Simulation summary

Ti<sub>2</sub>Al (P6<sub>3</sub>/mmc); HSE06; mean density of states in a window of roughly ±0.2 eV centred on E<sub>F</sub> 0.742 states/eV per atom
Sr<sub>2</sub>CdSi (Amm2); HSE06; bulk modulus K 32 GPa
CdAs2 (P43212); r²SCAN-L; V/N 27.9 Å^3/atom
Al<sub>2</sub>S<sub>2</sub>IBr (Cm); rVV10 (remark: without LO-TO splitting); highest optical phonon frequency at Γ 462 cm-1
CdZrAg (P6<sub>3</sub>/mmc); TM; mean density of states in a window of roughly ±0.2 eV centred on E<sub>F</sub> 0.470 states/eV per atom
Ag<sub>3</sub>PS<sub>4</sub> (silver thiophosphate) (Pmn2<sub>1</sub>), +0.5% biaxial strain in the (100) plane; GW (G0W0@r²SCAN); theoretical band-gap energy 2.11 eV [measured: unstrained Ag3PS4 (Pmn21): band gap = 2.43 eV (powder, diffuse reflectance)]
In<sub>2</sub>Al<sub>2</sub>PSb<sub>2</sub>As (C2), on the lattice of Ga2Al2PSb2As; HSE06; average nearest-neighbor distance 2.438 Å; average distance from the In site to its 4 nearest neighbors 2.611 Å
Heusler VRu<sub>2</sub>Si, at 10 GPa; r²SCAN+SOC (remark: not the ground state); theoretical band-gap energy 0.00 eV
ZnGa<sub>2</sub>ZrN<sub>4</sub> (I-4); RPA@r²SCAN; formation energy per atom -0.72 eV atom⁻¹
ordered NiTe<sub>0.25</sub>S<sub>0.75</sub> (Pm), -0.75% uniaxial strain along [100]; r²SCAN+rVV10; lattice parameter a 6.213 Å; b-axis length 3.639 Å; lattice parameter c 6.378 Å; D<sub>calc</sub> 5.597 g/cm3; average nearest-neighbor distance 2.199 Å; shortest Te–X distance (X in the first shell) 2.442 Å
Mo<sub>2</sub>N (dimolybdenum nitride) (Pmmn); PET-OMat-S (machine-learned potential); formation energy per atom -0.30 eV atom⁻¹ [measured: Mo2N (phase not stated): formation enthalpy = -19.5 kcal/mol (298.15 K, combustion calorimetry)]
Zr<sub>4</sub>PdAg (Cmmm); r²SCAN; mean density of states in a window of roughly ±0.2 eV centred on E<sub>F</sub> 0.490 states/eV per atom; direction-averaged Drude plasma frequency 3.664 eV; direction-averaged ρλ 20.70 10⁻¹⁶ Ω m²
In<sub>4</sub>AlAs<sub>3</sub>Sb<sub>2</sub> (R3m), +1.5% biaxial strain in the (0001) plane; r²SCAN+rVV10+SOC; mean density of states in a window of roughly ±0.2 eV centred on E<sub>F</sub> 0.020 states/eV per atom
BiSeBr (bismuth selenobromide) (P2<sub>1</sub>/m); rVV10; lowest zone-center optical phonon frequency (negative if imaginary) 37.30 cm-1
Mn<sub>2</sub>FeCoHfZrSi<sub>4</sub> (P2); HSE06 (remark: doubtful); V/N 14.8 Å^3/atom
AlBNP (P3m1), -1.5% biaxial strain in the (0001) plane; r²SCAN; V/N 11.2 Å^3/atom
AgSn<sub>2</sub>Te<sub>3</sub> (Immm); HSE03; mean density of states in a window of roughly ±0.2 eV centred on E<sub>F</sub> 0.345 states/eV per atom; shear modulus (VRH average) 18.67 GPa; polycrystalline Young's modulus (Hill) 49.70 GPa; Poisson's ratio ν<sub>H</sub> in the Hill approximation 0.331; longitudinal wave velocity of the polycrystalline aggregate 3.268 km s⁻¹; aggregate shear-wave velocity V<sub>S</sub> 1.642 km s⁻¹
Be<sub>2</sub>HgZnSe<sub>4</sub> (Cm), +3.6% shear strain between [100] and [010]; r²SCAN (remark: without LO-TO splitting); highest optical phonon frequency at Γ 511 cm-1
CsK3Zn2Se4 (Cm); r²SCAN; static relative permittivity 8.6
YAgSn<sub>2</sub>S<sub>4</sub> (P2/m); r²SCAN (remark: without LO-TO splitting); highest optical phonon frequency at Γ 281 cm-1
AlB<sub>2</sub>N<sub>3</sub> (Imm2), +1% biaxial strain in the (010) plane; LAK; theoretical smallest valence-to-conduction band gap at the same k-point 4.514 eV
MgZnO2 (R3m), at 4 GPa; PET-OMAD-S (machine-learned potential); V/N 11.5 Å^3/atom
ZrTiV<sub>2</sub>S<sub>8</sub> (C2/m); OFR2 (remark: doubtful: it includes the strain energy of another functional's geometry); formation energy per atom -1.25 eV atom⁻¹
CdTlPSe (R3m), on the lattice of CdInPSe; r²SCAN (remark: doubtful: the gap is so narrow that the bands may be crossed or inverted); theoretical band-gap energy 0.12 eV
Pb<sub>4</sub>SnS<sub>5</sub> (C2/m); HSE06; formation energy per atom -0.52 eV atom⁻¹
3R-MoSe2 (R3m), +1% uniaxial strain along [1-100]; LDA (remark: without LO-TO splitting); highest optical phonon frequency at Γ 346 cm-1 [measured: MoSe2 (2H, P63/mmc): highest zone-centre phonon = 353 cm⁻¹ (few layers, film, 2 layers, 300 K, confocal Raman)]
ordered Ta<sub>0.625</sub>Nb<sub>0.375</sub> (P4/mmm); r²SCAN+D3(BJ)-ATM; formation energy per atom 0.01 eV atom⁻¹
Ni<sub>3</sub>Ge (P6<sub>3</sub>/mmc), +2.4% uniaxial strain along [1-100]; r²SCAN; average lateral strain -0.703 %
Co<sub>3</sub>Si (P6<sub>3</sub>/mmc), +3% biaxial strain in the (10-10) plane, other dimensions held; PET-MAD-S 1.6 (machine-learned potential); lowest zone-center optical phonon frequency (negative if imaginary) 41.17 cm-1
wurtzite boron phosphide; GW (G0W0@HSE06); theoretical band-gap energy 1.98 eV [measured: BP (adamantine, F-43m): band gap = 2.0 eV (300 K)]
Cd<sub>3</sub>Zn<sub>2</sub>Se<sub>2</sub>Te<sub>3</sub> (R3m), -0.75% biaxial strain in the (0001) plane; GGA-PBEsol; theoretical smallest valence-to-conduction band gap at the same k-point 0.294 eV
FeCoNi<sub>4</sub> (Pmm2); r²SCAN; V/N 10.8 Å^3/atom